DFT results

HSE06@PBE run on ZrGe₂SiO₈ (Cmmm), (100)-oriented surface, 9.3 Å film finished: computed smallest direct gap = 2.734 eV
HSE06@PBE run on ilmenite MgSnO₃, (0001)-oriented surface, 18.8 Å film finished: computed smallest direct gap = 4.623 eV
PBE0@PBE run on Ge₂N₂O (Cmc2₁), (010)-oriented surface, 11.6 Å film finished: computed smallest direct gap = 3.785 eV
HSE03 run on Li₂Te, (111)-cut slab, about 11 Å thick finished: computed smallest direct gap = 3.602 eV
PBE+D3 run on NaS₂ (I-42d), (110)-oriented surface, 6.9 Å film finished: computed smallest direct gap = 2.020 eV
PBE+D3(BJ) run on Ga₃PAsSb (Cm), (010)-oriented surface, 4.1 Å film finished: computed smallest direct gap = 1.614 eV
DFT (LDA) run on anatase (TiO₂), (110)-oriented surface, 5.3 Å film finished: computed smallest direct gap = 2.814 eV; vs measured: bulk TiO2 (anatase, I41/amd): smallest direct gap = 3.5 eV
HSE06+D3(BJ) run on InGa₅As₆ (Cm) (remark: doubtful: the result may owe much to the strain of another method's geometry) finished: computed smallest direct gap = 0.738 eV
DFT-HSE06 run on BeF2 (P6222), (10-11) surface, 13.3 Å film finished: computed smallest direct gap = 8.371 eV
DFT (LDA) run on 2H-SiC (P6₃mc), (10-10)-oriented surface, 10.7 Å film, hydrogen-capped finished: computed smallest direct gap = 2.946 eV; vs measured: bulk SiC (3C, F-43m): smallest direct gap = 6.0 eV (298 K)
HSE06@PBE run on gamma-GaSe (R3m), 2D slab, 4 layers finished: computed smallest direct gap = 1.788 eV; vs measured: GaSe (R3m): band gap = 2.3 eV (film, doped, 3 layers, 77 K, Scanning tunnelling spectroscopy)
DFT-HSE06 run on Sn₂GeSeTe₂ (P3m1), (11-20)-oriented surface, 8.7 Å film finished: computed smallest direct gap = 1.175 eV
DFT-HSE06 run on 2H-SnS₂ (P-3m1) finished: computed smallest direct gap = 2.689 eV; vs measured: smallest direct gap = 2.88 eV (CdI2 type (C6), direct transition, optical absorption)
PBE+D3(BJ) run on Ca₂SbBr (P-6m2), (11-20)-oriented surface, 7.9 Å film finished: computed smallest direct gap = 1.345 eV
revPBE run on Cd₂As₃I (C2/c), (001)-oriented surface, 11.7 Å film (remark: doubtful: the gap is so narrow that the bands may be crossed or inverted) finished: computed smallest direct gap = 0.094 eV
optB88-vdW run on Sc₃AlN₄ (C2/m), (010)-oriented surface, 4.6 Å film finished: computed smallest direct gap = 0.412 eV
HSE06@PBE run on LiBaBi (P-62m), (10-10)-oriented surface, 7.3 Å film finished: computed smallest direct gap = 0.881 eV
DFT-PBE run on MgHg2S2Se (P3m1), (11-20) surface, 8.4 Å film finished: computed smallest direct gap = 1.288 eV
HSE06@PBE run on LiInAsCl (R3m), (11-20)-oriented surface, 6.3 Å film finished: computed smallest direct gap = 1.799 eV
PBE0@PBE run on AgSbBr4 (P2/m), sheet, 2 layers finished: computed smallest direct gap = 3.422 eV
HSE06@PBE run on GaAl₄As₅ (Imm2), (100)-oriented surface, 4.0 Å film finished: computed smallest direct gap = 2.535 eV
rSCAN run on CsSrBr₃ (Pnma), (100)-oriented surface, 8.4 Å film finished: computed smallest direct gap = 4.838 eV
r²SCAN+rVV10 run on 3R-MoTe₂, 2D slab, 3 layers finished: computed smallest direct gap = 1.052 eV; vs measured: bulk MoTe2 (P63/mmc): smallest direct gap = 1.06 eV (spectroscopic ellipsometry)
PBE+D3(BJ) run on 1T-SnSe2 (P-3m1) finished: computed smallest direct gap = 0.822 eV; vs measured: smallest direct gap = 1.62 eV (CdI2 type (C6), direct transition, optical absorption)
PBE0@PBE run on RbKCl₂ (R-3m) finished: computed smallest direct gap = 7.206 eV
HSE06@PBE run on rutile-type SiO₂, (001)-oriented surface, 12.1 Å film finished: computed smallest direct gap = 4.405 eV; vs measured: bulk SiO2 (P42/mnm): optical gap = 8.75 eV (single crystal, 290 K, optical absorption threshold)
DFT-r2SCAN run on Pb₂TeS (R-3m), (11-20)-oriented surface, 6.5 Å film (remark: doubtful: the gap is so narrow that the bands may be crossed or inverted) finished: computed smallest direct gap = 0.396 eV
HSE06@PBE run on NbN (I4₁md) finished: computed smallest direct gap = 1.246 eV
DFT-PBE run on MgZnF₄ (P-42₁m) finished: computed smallest direct gap = 4.998 eV
HSE06@PBE run on MgCdSSe (P3m1) finished: computed smallest direct gap = 2.188 eV
DFT (LDA) run on Janus SnSSe (P3m1) finished: computed smallest direct gap = 0.972 eV
PBE+D3 run on corundum-type In2O3 (R-3c), (0001) surface, 9.7 Å film finished: computed smallest direct gap = 1.501 eV; vs measured: bulk In2O3 (Ia-3): band gap = 2.7 eV